Simulation summary

At the GGA-PBEsol level, the Nb-Ir-Co compound Nb2IrCo3 (space group R-3m, #166) (on the lattice of Zr2IrCo3) shows a lowest optical phonon at the zone centre (negative if imaginary) of -65.41 cm⁻¹.
At the MACE-MPA-0 (machine-learned potential) level, barium gold phosphide (Ba2AuP) (space group Fm-3m, #225) shows a bulk modulus of 30 GPa.
At the revTPSS level, nickel phosphide (Ni2P) (space group P-62m, #189) shows an energy of formation of -0.52 eV per atom. Measurements on Ni2P (P-62m) find a formation enthalpy of -44 kcal/mol (298 K).
At the r²SCAN level, Ta2Nb3W (space group Cm) shows a density of 12.95 g/cm³, a mean distance to the nearest neighbour of 2.807 Å, a lattice constant a of 10.37 Å, a lattice constant b of 3.259 Å, a lattice constant c of 6.579 Å and a β of the conventional cell of 108.1 °.
At the HSE12 level, silver aluminum sulfide (AgAlS2) (space group P3m1, #156) (-0.8% biaxial strain in the (11-20) plane) shows a calculated smallest direct gap of 3.396 eV. Experiment gives AgAlS2 (I-42d) a band gap of 3.19 eV (the energy of the direct band-edge exciton, at 300 K, by thermoreflectance spectroscopy, on a single crystal).
According to r²SCAN, LiO2 (space group P21/c) has a calculated smallest direct gap of 0.513 eV.
At the GGA-PBEsol level, ordered InAs0.6Sb0.4 (space group R3m, #160) (remark: without LO-TO splitting) shows a top optical phonon of 208 cm⁻¹.
According to DD-r²SCANH, GaPOS3 (space group P1, #1) has a calculated band gap of 4.95 eV.
At the PBEsol+DMFT level, chromium aluminum sulfide (CrAlS3) (space group Cmc2_1, #36) shows a calculated band gap of 1.53 eV.
According to HSE06+BSE, SbAs3O4F4 (space group P1, #1) has a binding energy of the lowest direct exciton of 0.964 eV, an energy of the lowest bright exciton of 4.245 eV and a refractive index at 589 nm with excitons of 1.993.
At the GW (G0W0@r²SCAN) level, rubidium lithium bismuth antimonide (Rb4Li2BiSb) (space group Amm2, #38) shows a calculated smallest direct gap of 1.549 eV.
At the PBE0 level, Mg2STe (space group P3m1) (at 4 GPa) shows a calculated smallest direct gap of 3.167 eV.
At the PET-OMat-S (machine-learned potential) level, lithium strontium arsenide (LiSrAs) (space group P6_3/mmc, #194) shows a shear modulus (Hill average) of 31.89 GPa, a Young's modulus (Hill average) of 75.32 GPa, an elastic constant C11 of 90.61 GPa, an elastic constant C12 of 17.27 GPa, an elastic constant C13 of 21.54 GPa and an elastic constant C33 of 58.06 GPa.
At the GGA-PBEsol level, Rb3I2ClF6 (space group C2/m) shows a volume of 27.7 Å³ per atom.
According to GGA-PBEsol, K2Na2SSe (space group P4mm, #99) has a refractive index at 193 nm of 1.610, an extinction coefficient at 193 nm of 1.578, a long-wavelength refractive index (mean over directions) of 1.947 and a birefringence (extraordinary less ordinary index) of -0.006.
According to r²SCAN+D3(BJ), indium niobium oxide (InNbO4) (space group Pnc2, #30) (-1.2% biaxial strain in the (001) plane) has a volume of 11.9 Å³ per atom. In experiments on unstrained InNbO4 (P2/c), the volume is 11.96 Å³/atom (diffraction).